Simulation summary

[r2SCAN+D3(BJ)] moschelite (HgI) (I4/mmm), +1.5% uniaxial strain along [100]: unit cell dimension c = 11.77 angstrom, mass per unit volume = 7.570 g/cm3, average nearest-neighbor distance = 2.696 angstrom, minimum first-shell coordination distance d_min of Hg = 2.626 angstrom, distance from Hg to its farthest first-shell neighbor = 2.766 angstrom, mean strain normal to the load axis = -0.700 % [lab value: unstrained HgI (tetragonal, I4/mmm): density = 7.7 g/cm³ (X-ray density); unstrained HgI (HgCl type, I4/mmm): a = 4.93, c = 11.63 Å]
[DFT-r2SCAN] trigonal ordered Cd0.5Zn0.5S (P3m1), (10-10)-plane biaxial strain: +1.2%: unit cell dimension c = 26.63 angstrom, mass per unit volume = 4.429 g/cm3, average nearest-neighbor distance = 2.413 angstrom, minimum first-shell coordination distance d_min of Cd = 2.512 angstrom, distance from Cd to its farthest first-shell neighbor = 2.552 angstrom, strain component in the direction normal to (10-10) = -1.161 %
[DFT-PBEsol] LaYAl2O6 (I-42m), +0.8% uniaxial strain along [100]: unit cell dimension c = 7.519 angstrom, mass per unit volume = 5.994 g/cm3, average nearest-neighbor distance = 1.992 angstrom, minimum first-shell coordination distance d_min of Y = 2.328 angstrom, distance from Y to its farthest first-shell neighbor = 2.650 angstrom, mean strain normal to the load axis = -0.174 %
[DFT-PBE] CoTiO3 (R-3), -1.5% biaxial strain in the (10-10) plane: unit cell dimension c = 13.79 angstrom, mass per unit volume = 5.042 g/cm3, average nearest-neighbor distance = 1.907 angstrom, minimum first-shell coordination distance d_min of Ti = 1.872 angstrom, distance from Ti to its farthest first-shell neighbor = 2.115 angstrom, strain component in the direction normal to (10-10) = 1.458 % [lab value: unstrained CoTiO3 (ilmenite type, R-3): a = 5.066, c = 13.918 Å (298 K, X-ray diffraction); unstrained CoTiO3 (rhombohedral, R-3): density = 5 g/cm³ (298 K)]
[DFT (LDA)] trigonal Cd2MgSe6Zn3 (P31m), +2.4% [1-100] uniaxial strain: unit cell dimension c = 6.694 angstrom, mass per unit volume = 5.273 g/cm3, average nearest-neighbor distance = 2.455 angstrom, minimum first-shell coordination distance d_min of Cd = 2.571 angstrom, distance from Cd to its farthest first-shell neighbor = 2.598 angstrom, mean strain normal to the load axis = -0.799 %
[DFT-PBE] trigonal CrMoN2 (P-3m1), (10-10)-plane biaxial strain: -1% (remark: doubtful): unit cell dimension c = 5.345 angstrom, mass per unit volume = 8.098 g/cm3, average nearest-neighbor distance = 2.062 angstrom, minimum first-shell coordination distance d_min of N = 2.030 angstrom, distance from N to its farthest first-shell neighbor = 2.160 angstrom, strain component in the direction normal to (10-10) = 0.671 %
[DFT-PBE] tetragonal O6PbSrTi2 (P4mm), +1.5% [110] uniaxial strain (remark: doubtful): unit cell dimension c = 8.069 angstrom
[DFT-PBE] tetragonal ordered CoGa0.5Al0.5 (P4/mmm), (100)-plane biaxial strain: +1.6%: unit cell dimension c = 5.809 angstrom, mass per unit volume = 7.447 g/cm3, average nearest-neighbor distance = 2.494 angstrom, minimum first-shell coordination distance d_min of Co = 2.493 angstrom, distance from Co to its farthest first-shell neighbor = 2.499 angstrom, strain component in the direction normal to (100) = -1.543 %
[DFT-PBE] LiAlF4 (R-3m) (remark: doubtful): unit cell dimension c = 15.94 angstrom
[DFT-PBE] tetragonal Si2W (I4/mmm), -1.5% [100] uniaxial strain: unit cell dimension c = 7.885 angstrom, mass per unit volume = 9.804 g/cm3, average nearest-neighbor distance = 2.615 angstrom, minimum first-shell coordination distance d_min of Si = 2.613 angstrom, distance from Si to its farthest first-shell neighbor = 2.636 angstrom, mean strain normal to the load axis = 0.293 % [lab value: unstrained Si2W (C11b, I4/mmm): a = 3.2, c = 7.81 Å, density = 9870 kg/m³, or 9.87 g/cm³]
[DFT-PBEsol] rosiaite-type CaO6Sb2, (10-10)-plane biaxial strain: +0.8%: unit cell dimension c = 5.060 angstrom, mass per unit volume = 5.151 g/cm3, average nearest-neighbor distance = 2.052 angstrom, minimum first-shell coordination distance d_min of O = 2.008 angstrom, distance from O to its farthest first-shell neighbor = 2.015 angstrom, strain component in the direction normal to (10-10) = -0.540 % [lab value: unstrained CaO6Sb2 (P-31m): a = 5.241, c = 5.022 Å]
[DFT-PBE] NaCa2LaTi4O12 (P-42m), -0.8% biaxial strain in the (100) plane: unit cell dimension c = 7.786 angstrom, mass per unit volume = 4.514 g/cm3, average nearest-neighbor distance = 2.054 angstrom, minimum first-shell coordination distance d_min of La = 2.468 angstrom, distance from La to its farthest first-shell neighbor = 2.737 angstrom, strain component in the direction normal to (100) = 0.599 %
[DFT-PBE] hexagonal AgSb3Zr5 (P6_3/mcm), -1.6% [11-20] uniaxial strain: unit cell dimension c = 5.915 angstrom, mass per unit volume = 7.996 g/cm3, average nearest-neighbor distance = 2.899 angstrom, minimum first-shell coordination distance d_min of Sb = 2.935 angstrom, distance from Sb to its farthest first-shell neighbor = 3.108 angstrom, mean strain normal to the load axis = 0.414 %
[DFT (LDA)] tetragonal ordered Ge0.5Si2.5N4 (I-4), +0.75% [110] uniaxial strain: unit cell dimension c = 6.484 angstrom, mass per unit volume = 3.948 g/cm3, average nearest-neighbor distance = 1.743 angstrom, minimum first-shell coordination distance d_min of Ge = 1.824 angstrom, distance from Ge to its farthest first-shell neighbor = 1.826 angstrom, mean strain normal to the load axis = -0.196 %
[DFT-PBEsol] tetragonal ordered Ba0.5Sr0.5TiO3 (I4mm), +2% [100] uniaxial strain: unit cell dimension c = 7.892 angstrom, mass per unit volume = 5.569 g/cm3, average nearest-neighbor distance = 2.095 angstrom, minimum first-shell coordination distance d_min of Ba = 2.769 angstrom, distance from Ba to its farthest first-shell neighbor = 2.838 angstrom, mean strain normal to the load axis = -0.578 %
[rev-vdW-DF2] orthorhombic MoO6S (Pmn2_1), at p = 1.5 GPa (remark: doubtful): unit cell dimension c = 4.124 angstrom
[DFT-PBEsol] tetragonal InTi (P4/mmm), -0.75% [100] uniaxial strain: unit cell dimension c = 4.203 angstrom, mass per unit volume = 7.401 g/cm3, average nearest-neighbor distance = 2.935 angstrom, minimum first-shell coordination distance d_min of In = 2.935 angstrom, distance from In to its farthest first-shell neighbor = 2.959 angstrom, mean strain normal to the load axis = 0.206 %
[DFT-PBE] tetragonal O2Zr (P4_2/nmc), (100)-plane biaxial strain: -4.5%: unit cell dimension c = 5.043 angstrom, mass per unit volume = 6.243 g/cm3, average nearest-neighbor distance = 2.084 angstrom, minimum first-shell coordination distance d_min of O = 2.057 angstrom, distance from O to its farthest first-shell neighbor = 2.137 angstrom, strain component in the direction normal to (100) = 3.714 % [lab value: unstrained O2Zr (P42/nmc): a = 3.599, c = 5.159 Å (powder X-ray diffraction); unstrained O2Zr (tetragonal, P42/nmc): density = 6.1 g/cm³ (theoretical density)]
[DFT-r2SCAN] Ba2TiZrO6 (P4/mmm), -2% uniaxial strain along [100]: unit cell dimension c = 4.145 angstrom, mass per unit volume = 6.205 g/cm3, average nearest-neighbor distance = 2.169 angstrom, minimum first-shell coordination distance d_min of Ti = 1.962 angstrom, distance from Ti to its farthest first-shell neighbor = 2.072 angstrom, mean strain normal to the load axis = 0.498 %
[DFT-r2SCAN] tetragonal Ge2N4Si (I-42d), (100)-plane biaxial strain: -1.5%: unit cell dimension c = 6.515 angstrom, mass per unit volume = 5.161 g/cm3, average nearest-neighbor distance = 1.763 angstrom, minimum first-shell coordination distance d_min of Si = 1.730 angstrom, distance from Si to its farthest first-shell neighbor = 1.734 angstrom, strain component in the direction normal to (100) = 1.635 %
[DFT-PBE] AlCu (R-3m), +2.4% biaxial strain in the (10-10) plane: unit cell dimension c = 12.66 angstrom, mass per unit volume = 5.317 g/cm3, average nearest-neighbor distance = 2.622 angstrom, minimum first-shell coordination distance d_min of Al = 2.622 angstrom, distance from Al to its farthest first-shell neighbor = 2.849 angstrom, strain component in the direction normal to (10-10) = -2.389 % [lab value: unstrained AlCu (η, C2/m): density = 5.31 g/cm³]
[DFT-PBEsol] rhombohedral NiSi4Ti (R-3m), -0.5% [11-20] uniaxial strain: unit cell dimension c = 22.65 angstrom, mass per unit volume = 4.202 g/cm3, average nearest-neighbor distance = 2.352 angstrom, minimum first-shell coordination distance d_min of Ti = 2.575 angstrom, distance from Ti to its farthest first-shell neighbor = 2.739 angstrom, mean strain normal to the load axis = 0.157 %
[DFT-PBE] Cu3VO4 (I-42m), +2% uniaxial strain along [100]: unit cell dimension c = 9.003 angstrom, mass per unit volume = 5.319 g/cm3, average nearest-neighbor distance = 1.878 angstrom, minimum first-shell coordination distance d_min of V = 1.778 angstrom, distance from V to its farthest first-shell neighbor = 1.778 angstrom, mean strain normal to the load axis = -0.986 %
[DFT-PBE] Mn2SbCd (P-6m2) (remark: doubtful): unit cell dimension c = 5.835 angstrom